DFT results

crystal & symmetry & case & experimental value & functional & remark & result \\
\hline
Si$_2$GeSn & P3m1 & (11-20) slab, 6.1 Å film with H-terminated surfaces & - & r²SCAN & - & EA 3.12 eV \\
1T-NiTe2 & P-3m1 & (10-11) surface, 11.1 Å film & NiTe2 (P-3m1): work function = 4.5 eV (single crystal, (0001) face, 300 K, low-energy cutoff in two-photon photoemission) & MS2 & - & vacuum work function 4.95 eV \\
NbC & P6$_3$/mmc & (10-10) slab, slab thickness = 16.2 Å & - & GGA-PBE & - & DOS near E$_F$ (about ±0.2 eV) 0.485 states/eV per atom \\
Ta$_3$CN$_2$ & Amm2 & - & - & GGA-PBEsol & - & unit-cell parameter a 2.912 Å; lattice parameter b 9.153 Å; unit-cell edge length c 5.170 Å; ρ$_{calc}$ 14.05 g/cm³; mean nearest-neighbour (NN) spacing 2.087 Å; shortest interatomic contact 2.037 Å \\
CdCl2-type CoCl$_2$ & R-3m & 2D slab, 2-layer slab & - & PBEsol0 & - & maximum site-projected spin moment 2.681 μ_B \\
orthorhombic ScLaO$_3$ & - & (100) slab, slab thickness = 11.5 Å & - & GGA-PBE & - & EA 1.72 eV \\
Mg6AgIn & P4/mmm & Mn substituting for Mg (next to 4 In and 8 Mg), 1 in 24 & - & GGA-PBE & - & unit-cell parameter a 4.384 Å; unit-cell edge length c 8.826 Å; average distance from the impurity site to the 12 nearest atoms 3.087 Å; atomic volume change ΔΩ/Ω$_0$ -1.693 % \\
Sn & P63/mmc & Sb substituting for Sn (site 1 of 2), 12.5% Sb & - & GGA-PBE & - & DOS near E$_F$ (about ±0.4 eV) 0.341 states/eV per atom \\
BN & P-6m2 & 2D slab, 2-layer slab & BN (cubic, F-43m): electron affinity = -0.3 eV & LDA & doubtful & EA 1.83 eV \\
FeCuOSe & P3m1 & - & - & r²SCAN & not the ground state & DOS near E$_F$ (about ±0.2 eV) 0.461 states/eV per atom; average Fermi velocity 2.508 10⁵ m/s; electron spin polarization in an energy window around E$_F$ -47.23 %; maximum site-projected spin moment 3.448 μ_B \\
Al$_2$ScGaO$_6$ & P2$_1$/c & - & - & r2SCANh & - & calculated VBM–CBM gap 4.13 eV \\
Ta3MoSe8 & P1 & neutral Ta vacancy (site 3 of 3), 24-atom cell, from the pure elements & - & LDA & doubtful: it includes the strain energy of another functional's geometry & E$_{form}$ 4.17 eV \\
GaPd$_2$Sb & Pmn2$_1$ & (100) slab, slab thickness = 7.5 Å & - & GGA-PBEsol & - & mean nearest-neighbour (NN) spacing 2.516 Å; slab thickness d between the centres of the outermost atoms 6.062 Å; shortest interatomic contact 2.459 Å \\
CuK$_5$Sb$_2$ & R-3m & substitutional Pb impurity at the Cu site, with 14.3% lead and +1.2% equibiaxial strain parallel to (0001) in the ordered crystal's frame & - & GGA-PBEsol & - & unit-cell parameter a 5.961 Å; unit-cell edge length c 27.89 Å; average distance from the impurity site to the 2 nearest atoms 2.944 Å; atomic volume change ΔΩ/Ω$_0$ 0.304 % \\
Sn$_2$InPd & P-3m1 & - & - & PET-OMat-S (machine-learned potential) & - & mean atomic volume 24.9 Å^3/atom \\
alpha-rhombohedral B & - & neutral interstitial B, supercell size: 48 atoms, reference: pure elements & - & r²SCAN & - & E$_{form}$ 5.07 eV \\
ordered W$_{0.5}$Mo$_{0.5}$PAs & P1, no. 1 & - & - & GGA-PBEsol & - & DOS near E$_F$ (about ±0.4 eV) 0.219 states/eV per atom \\
NdOI & P4/nmm & - & - & PBE+D3 & - & maximum site-projected spin moment 3.276 μ_B \\
wurtzite ZnO & P63mc & (10-10) surface, 5.6 Å film & ionisation energy = 7.82 eV ((10-10) face) & HSE06@PBE & - & IP 7.31 eV \\
cubic TiC & - & - & volume = 10.13 Å³/atom (diffraction) & PET-MAD-S 1.6 (machine-learned potential) & - & mean atomic volume 10.3 Å^3/atom \\
wurtzite ZnS & P63mc & (10-10) surface, 9.7 Å film & - & revPBE+D3 & - & surface energy σ 0.76 J/m2 \\
Ti2Pt2GeSi & R3m & neutral Ti vacancy (site 1 of 2), 24-atom cell, from the pure elements & - & rev-vdW-DF2 & doubtful: it includes the strain energy of another functional's geometry & E$_{form}$ 4.24 eV \\
Mo$_2$SBr$_2$ & Cmcm & neutral S vacancy defect (4-fold site), 30-atom supercell & - & r2SCAN+D3(BJ) & - & average outward movement of the atoms coordinating the defect site -0.045 Å; max. displacement of host atoms 0.165 Å \\
Ti$_2$ZrHfN$_4$ & Pmm2 & - & - & GGA-PBEsol & - & unit-cell parameter a 3.037 Å; lattice parameter b 5.241 Å; unit-cell edge length c 5.262 Å \\
Zn$_5$Hg$_3$Se$_8$ & Pm & - & - & PBE+D3(BJ) & doubtful: it includes the strain energy of another functional's geometry & E$_f$ -0.45 eV per atom \\
2H-WTe$_2$ & - & 2D slab, 4-layer slab & - & rev-vdW-DF2 & - & EA 3.96 eV \\
cassiterite (SnO$_2$) & - & - & a = 4.737, c = 3.186 Å (rutile, low temperature) & GGA-PBEsol & - & unit-cell parameter a 4.771 Å; unit-cell edge length c 3.213 Å \\
CdI2 & R3m & sheet, 3 layers & - & r2SCAN+rVV10 & - & EA 3.89 eV \\
AlB$_2$N$_2$P & Cm & - & - & LDA & - & calculated largest gap near E$_F$ 0.526 eV; calculated E$_{LUMO}$ − E$_{HOMO}$ 0.526 eV \\
In$_5$Mg & P-62m & - & - & GGA-PBE & - & unit-cell parameter a 5.828 Å; unit-cell edge length c 5.401 Å; ρ$_{calc}$ 6.254 g/cm³; mean nearest-neighbour (NN) spacing 3.319 Å; shortest interatomic contact 3.311 Å \\
Mo$_2$SSe$_3$ & C2/m & 2D slab, 2-layer slab & - & PBE0@PBE & - & calculated smallest valence-to-conduction band gap at the same k-point 2.572 eV \\
InCa$_2$N & Cmcm & - & - & GGA-PBEsol & - & E$_f$ -0.76 eV per atom \\